Task: estimate the GFN1-xTB (tight binding) result for GeSi7 (space group R3m) (+1% biaxial strain in the (0001) plane).
Answer: calculated smallest direct gap 1.078 eV

Task: estimate the PBEsol+SOC result for Rb2PdF6 (space group Fm-3m) (-1% biaxial strain in the (001) plane).
Answer: calculated smallest direct gap 2.155 eV

Task: estimate the HSE06@PBE result for mercury zinc sulfide (HgZn3S4) (space group P3m1) (+1.5% isotropic strain within the (0001) plane).
Answer: calculated smallest direct gap 1.774 eV

Q: What does LDA give for In3Al2As5 (space group Imm2) (on the lattice of In3Al2P5)?
A: The calculated smallest direct gap is 0.960 eV.

Task: estimate the HSE06@PBE result for barium zirconium tin oxide (Ba2ZrSnO6) (space group P4/mmm).
Answer: calculated smallest direct gap 3.946 eV
In the lab, BaZr0.5Sn0.5O3 (alloy, Pm-3m) shows a band gap of 4.2 eV (UV-vis diffuse reflectance at room temperature).

Task: estimate the HSE06@PBE result for Pb4MgSe3Te2 (space group Cm) (shear strain of +1.5% between the [100] and [010] directions).
Answer: calculated smallest direct gap 1.289 eV

Task: estimate the GGA-PBE result for Cu2H2OS (space group Pm) (-2.4% uniaxial strain along [010]) (remark: doubtful: the gap is so narrow that the bands may be crossed or inverted).
Answer: calculated smallest direct gap 0.016 eV

Task: estimate the r²SCAN result for Ca4GeN4 (space group P2_1/c) (-3% isotropic strain within the (010) plane).
Answer: calculated smallest direct gap 1.890 eV

Task: estimate the HSE06@PBE result for wurtzite GaP (space group P6_3mc).
Answer: calculated smallest direct gap 2.155 eV
Experimentally, GaP (P63mc) has a band gap of 2.19 eV (nanostructure, film, 10 K, photoluminescence excitation).

Q: What does PBE0 give for sulvanite-type VCu3Se4?
A: The calculated smallest direct gap is 2.854 eV.

Q: What does GGA-PBE give for SnGe3Te4 (space group R-3m) (+2.4% isotropic strain within the (10-10) plane) (remark: doubtful: the gap is so narrow that the bands may be crossed or inverted)?
A: The calculated smallest direct gap is 0.325 eV.

Task: estimate the HSE06@PBE result for ZnK4PAs (space group R3m).
Answer: calculated smallest direct gap 1.455 eV

Task: estimate the r²SCAN result for cubic BaTiO3 (space group Pm-3m) (-3.6% uniaxial strain along [110]).
Answer: calculated smallest direct gap 2.049 eV
Measurements on unstrained BaTiO3 (Pm-3m) find a band gap of 3.41 eV (thermal gap from high-temperature equilibrium conductivity (above 600 C), conductivity minimum vs PO2).

Task: estimate the B3LYP result for Sb2OSe2 (space group P4/nmm) (-1% axial strain in the [100] direction) (remark: doubtful: the step to a band edge, which was taken from another method's bands, may not hold here).
Answer: calculated smallest direct gap 0.614 eV

Q: What does HSEsol give for 2H-CuGaO2 (space group P63/mmc) (+3% biaxial strain in the (0001) plane)?
A: The calculated smallest direct gap is 3.246 eV.
When CuGaO2 (Pna21) is measured, the optical gap is 1.47 eV (at an unstated temperature, by diffuse reflectance, on a powder).

Task: estimate the GGA-PBEsol result for gallium aluminum nitride (GaAlN2) (space group Cm) (-2% isotropic strain within the (100) plane).
Answer: calculated smallest direct gap 3.026 eV

Task: estimate the HSE06@PBE result for an isolated sheet of magnesium lead bromide (Mg2PbBr6).
Answer: calculated smallest direct gap 4.590 eV

Task: estimate the HSE result for cadmium mercury telluride (CdHgTe2) (space group P3m1) (under 4 GPa pressure).
Answer: calculated smallest direct gap 0.604 eV

Q: What does HSE06@PBE give for an isolated sheet of hafnium zirconium selenide (HfZrSe4)?
A: The calculated smallest direct gap is 1.461 eV.

Q: What does GGA-PBE give for cubic ZnRbF3 (+0.5% isotropic strain within the (111) plane)?
A: The calculated smallest direct gap is 4.796 eV.

Task: estimate the HSE06@PBE result for KGe2Br5 (space group I4/mcm) (in the unit cell of KSn2Br5).
Answer: calculated smallest direct gap 3.111 eV

Task: estimate the GW (G₀W₀@PBE) result for MgZrO3 (space group P4mm).
Answer: calculated smallest direct gap 3.964 eV

Q: What does GGA-PBEsol give for ScYSi2O7 (space group C2) (shear strain of +3.6% between the [010] and [100] directions)?
A: The calculated smallest direct gap is 4.944 eV.

Q: What does HSE06@PBE give for Ca4PSbO (space group I4mm)?
A: The calculated smallest direct gap is 2.187 eV.

Task: estimate the HSE06@PBE result for a sheet of GeSb2S2Te2 (+0.8% biaxial strain in its plane).
Answer: calculated smallest direct gap 1.451 eV

Task: estimate the TPSS result for B1 NaH (+2.4% axial strain in the [001] direction).
Answer: calculated smallest direct gap 4.984 eV

Q: What does HSE06@PBE give for Sn3SiC4 (space group P-43m) (+1% isotropic strain within the (001) plane)?
A: The calculated smallest direct gap is 2.293 eV.

Q: What does optB88-vdW give for NbS2F (space group Amm2) (remark: doubtful: the gap is so narrow that the bands may be crossed or inverted)?
A: The calculated smallest direct gap is 0.084 eV.

Task: estimate the HSE result for t-Se.
Answer: calculated smallest direct gap 1.808 eV
In the lab, Se (P3221) shows a smallest direct gap of 1.95 eV (at an unstated temperature).

Q: What does PBE+D3 give for magnesium zinc oxide (MgZnO2) (space group I-42d) (+1% (100) biaxial strain, out-of-plane dimension fixed)?
A: The calculated smallest direct gap is 1.994 eV.
Measurements on MgZnO2 (alloy, P63mc) find a band gap of 4.5 eV (film).

Task: estimate the HSE06@PBE result for Al2GaN2P (space group P2_1).
Answer: calculated smallest direct gap 3.604 eV

Task: estimate the HSE06@PBE result for lithium niobium oxide (LiNbO3) (space group P4/mbm).
Answer: calculated smallest direct gap 3.981 eV
Experiment gives LiNbO3 (R3c) a smallest direct gap of 4.0 eV (single crystal, 298 K, direct transition).